Calculated properties

| Compound | Symmetry | Case | Functional | Remark | Result | observed |
|---|---|---|---|---|---|---|
| ZrSnPtS6 | P3m1 | +2.25% shear strain between [1-100] and [0001] | r2SCAN+D3(BJ) | - | calculated band gap 0.84 eV | - |
| ZrGe2O6 | P-31m | - | G0W0+BSE | - | binding energy of the first direct exciton 0.614 eV; EX (lowest bright state) 5.245 eV; real part of the complex refractive index at 589 nm with excitonic effects 2.122 | - |
| BaAg3Ga | I4mm | - | r²SCAN | - | electronic DOS in a window of about ±0.4 eV centered on the Fermi energy 0.450 states/eV per atom; max. Γ phonon freq. (computed cell) 171.2 cm-1 | - |
| ScIn3AlN5 | R3m | +1% uniaxial strain along [1-100] | r²SCAN | without LO-TO splitting | highest optical phonon frequency at Γ 744 cm-1 | - |
| CsPbBiF6 | P312 | - | r²SCAN | - | volume 24.4 Å³ per atom | - |
| Mo3GeSi2 | P4/mmm | - | PET-MAD-S 1.6 (machine-learned potential) | - | volume 14.2 Å³ per atom | - |
| Hf3Rh | Fm-3m | - | PET-OMat-S (machine-learned potential) | - | lowest zone-center optical phonon frequency (negative if imaginary) 106.1 cm-1 | - |
| Sr2YAuO6 | Fm-3m | - | MACE-MPA-0 (machine-learned potential) | - | heat of formation -2.15 eV/atom | - |
| Ni2C | I4/mcm | at 8 GPa | GGA-PBEsol | - | volume 8.2 Å³ per atom | - |
| FeB2 | Pnma | at 10 GPa | PET-OMAD-S (machine-learned potential) | - | volume 6.8 Å³ per atom | FeB2 (P6/mmm) at ambient pressure: volume = 8.12 Å³/atom (diffraction) |
| Co4AlIn2Ge | Pmmm | - | PET-OMat-S (machine-learned potential) | - | heat of formation -0.02 eV/atom | - |
| Pt2SiGe2 | Cm | - | GGA-PBEsol | - | electronic DOS in a window of about ±0.2 eV centered on the Fermi energy 0.334 states/eV per atom | - |
| LiSrAs | P63/mmc | - | PET-OMat-S (machine-learned potential) | - | volume 24.0 Å³ per atom | LiSrAs (Pnma): volume = 23.13 Å³/atom (295 K, diffraction) |
| La2PtAgZn4 | Amm2 | - | r2SCAN+SOC | - | volume 20.1 Å³ per atom | - |
| AgCuHgPbTe4 | I-4 | on the lattice of AgCuHgGeTe4 | GGA-PBEsol | - | electronic DOS in a window of about ±0.2 eV centered on the Fermi energy 0.223 states/eV per atom | - |
| Cd2Cu2SiGe | P-6m2 | - | r²SCAN | doubtful: it relaxed to a cell whose proportions differ from the given one's by over 8% | second-order elastic constant C33 63.23 GPa; second-order elastic constant C44 0.96 GPa; ν (Hill average) 0.444 | - |
| Sr2AlBiO6 | I4/m | - | SevenNet-0 (machine-learned potential) | - | volume 13.1 Å³ per atom | - |
| AuGeAs2 | C2/m | - | HSE | - | electronic DOS in a window of about ±0.2 eV centered on the Fermi energy 0.255 states/eV per atom; mean Fermi velocity ⟨vF⟩ 10.29 10⁵ m/s | - |
| Cd2Br3Cl3 | C2 | at 1 GPa | r²SCAN | - | static dielectric constant 7.5 | - |
| CaAuO2 | C2/m | - | r²SCAN | - | bulk modulus K 105 GPa | - |
| Ruddlesden-Popper Ba2SnO4 | I4/mmm | - | DD-r2SCANH | - | calculated band gap 5.32 eV | - |
| PtTe | R-3m | +1.6% biaxial strain in the (0001) plane, other dimensions held | LDA | - | electronic DOS in a window of about ±0.2 eV centered on the Fermi energy 0.475 states/eV per atom; mean Fermi velocity ⟨vF⟩ 7.690 10⁵ m/s | - |
| CuGaSeTe | I212121 | - | PBEsol0 | - | calculated lowest direct band-gap energy E_dir 1.704 eV | CuGaSeTe (I-42d): band gap = 1.5 eV (film, optical transmittance and reflectance) |
| Al2GaB2P5 | Cm | +3% uniaxial strain along [010] | HSE | - | lowest zone-center optical phonon frequency (negative if imaginary) 111.9 cm-1 | - |